With PBE+U, we obtain for triclinic Bi3CoO6 [No. 1] an atomic volume of 14.9 Å³ per atom.

Calculations on monoclinic SnGe4Si [No. 5] (+3.6% [100]/[010] shear strain) with HSE06@PBE (remark: doubtful: the k-points may have missed a band edge, or a crossing of bands) yield a theoretical lowest direct band-gap energy E_dir of 1.061 eV.

With PBEsol, we obtain for trigonal Si2GeSn [No. 156] a density of states N(E) averaged over approximately EF ± 0.2 eV of 0.066 states/eV per atom.

Calculations on rhombohedral PbCdSe2 [No. 166] with SevenNet-0 (machine-learned potential) yield an isotropic shear modulus μ (Hill approximation) of 20.10 GPa, a Young's modulus (Voigt–Reuss–Hill average) of 53.61 GPa, a c11 of 74.98 GPa, a c12 of 41.39 GPa, a c13 of 42.15 GPa and a c33 of 82.89 GPa.

Calculations on rhombohedral Ge3Si5 [No. 160] with PET-OMAD-S (machine-learned potential) yield a formation enthalpy of 0.01 eV atom⁻¹.

With r²SCAN, we obtain for rutile vanadium dioxide (at 10 GPa) an a of 4.515 angstrom, a unit cell dimension c of 2.741 angstrom, a theoretical density of 4.928 g/cm³, a mean nearest-neighbour distance of 1.888 angstrom, a shortest V nearest-neighbour distance of 1.888 angstrom and a largest V–ligand distance in the first coordination shell of 1.895 angstrom. In experiments on VO2 (C4 (rutile type), P42/mnm) at ambient pressure, the density is 4.65 g/cm³. In experiments on VO2 (rutile, P42/mnm) at ambient pressure, a = 4.54 Å (X-ray diffraction).

With r2SCAN+rVV10, we obtain for tetragonal MnFe [No. 123] (keeping the MnGa lattice) a density of states N(E) averaged over approximately EF ± 0.2 eV of 0.742 states/eV per atom, a mean Fermi velocity ⟨vF⟩ of 4.330 10⁵ m/s, a spin polarisation near the Fermi level of -56.37 % and a largest local magnetic moment (spin contribution) of 3.615 μB.

Calculations on Ga3PAs2 [P3m1] (P3m1 order with 33% unlike pairs) with HSE06@PBE yield a theoretical lowest direct band-gap energy E_dir of 1.449 eV.

With r2SCAN+rVV10, we obtain for CdI2-type MgI2 [P-3m1] (-0.8% biaxial strain in the (0001) plane) an energy relative to the unstrained structure of 0.907 meV/atom and an average in-plane stress (tensile positive) of -0.516 GPa.

With LDA, we obtain for tetragonal CuInGeS4 [No. 82] (+2.4% biaxial strain parallel to (001)) an atomic volume of 21.3 Å³ per atom.

Calculations on tetragonal TiRuIrAl [No. 99] with PBEsol yield an a of 3.040 angstrom, a unit cell dimension c of 5.987 angstrom, a theoretical density of 11.05 g/cm³, a mean nearest-neighbour distance of 2.601 angstrom, a shortest Ir nearest-neighbour distance of 2.626 angstrom and a largest Ir–ligand distance in the first coordination shell of 3.040 angstrom.

Calculations on hexagonal HfNbAlC [No. 187] with r²SCAN yield a theoretical density of 8.320 g/cm³, a mean nearest-neighbour distance of 2.390 angstrom, an a of 3.185 angstrom and a unit cell dimension c of 28.21 angstrom.

Calculations on trigonal Na2BiAsSnS6 [No. 143] with MACE-MPA-0 (machine-learned potential) yield a lowest ω_opt(Γ) (< 0 if imaginary) of 52.36 1/cm.

With LDA, we obtain for orthorhombic perovskite sodium zinc fluoride an atomic volume of 11.0 Å³ per atom. Experimentally, it has a volume of 11.72 Å³/atom (293 K, diffraction).

With PET-OMat-S (machine-learned potential), we obtain for rhombohedral Pt3RhAl4 [No. 146] a c44 of 74.79 GPa, a Poisson's ratio (Voigt–Reuss–Hill average) of 0.321, a longitudinal sound velocity vl (polycrystalline) of 4.990 km/s, a vt (polycrystal) of 2.563 km/s and a θD^el of 349.8 K.

Calculations on tetragonal CoNiCu2 [No. 99] with PBEsol yield an a of 2.479 angstrom, a unit cell dimension c of 7.063 angstrom, a theoretical density of 9.361 g/cm³ and a mean nearest-neighbour distance of 2.443 angstrom.

Calculations on orthorhombic Ti3VSi4 [No. 47] with MACE-MPA-0 (machine-learned potential) yield a lowest ω_opt(Γ) (< 0 if imaginary) of 60.57 1/cm.

With LDA, we obtain for trigonal Sn6C5Ge [No. 156] a theoretical bandgap energy of 0.00 eV.

With PBEsol, we obtain for hexagonal close-packed rhenium a density of states N(E) averaged over approximately EF ± 0.2 eV of 0.787 states/eV per atom.

With LDA, we obtain for Pb6SnSe7 [I4/mmm] (+2% uniaxial strain along [001]) (remark: doubtful: the gap is so narrow that the bands may be crossed or inverted) a theoretical bandgap energy of 0.12 eV.

Calculations on NiAgAl2 [R-3m] with MACE-MPA-0 (machine-learned potential) yield a c44 of 30.85 GPa, a Poisson's ratio (Voigt–Reuss–Hill average) of 0.340, a longitudinal sound velocity vl (polycrystalline) of 4.878 km/s, a vt (polycrystal) of 2.402 km/s and a θD^el of 328.2 K.

Calculations on Ba2NiWO6 [Fm-3m] (+6.75% shear strain between [110] and [001]) with MS2 yield a largest local magnetic moment (spin contribution) of 1.707 μB, an energy relative to the unstrained structure of 16.67 meV/atom and a shearing stress of 6.077 GPa. In experiments on unstrained Ba2NiWO6 (perovskite, Fm-3m), the ordered moment is 2.3 μB (for Ni, neutron diffraction).

Calculations on tetragonal Cs2NaInI6 [No. 123] with HSE06 (remark: doubtful: the step to a band edge, which was taken from another method's bands, may not hold here) yield a theoretical bandgap energy of 0.53 eV.

Calculations on monoclinic In4P3Sb [No. 8] with PBEsol yield a mean distance between the indium site and the 4 closest atoms of 2.617 angstrom.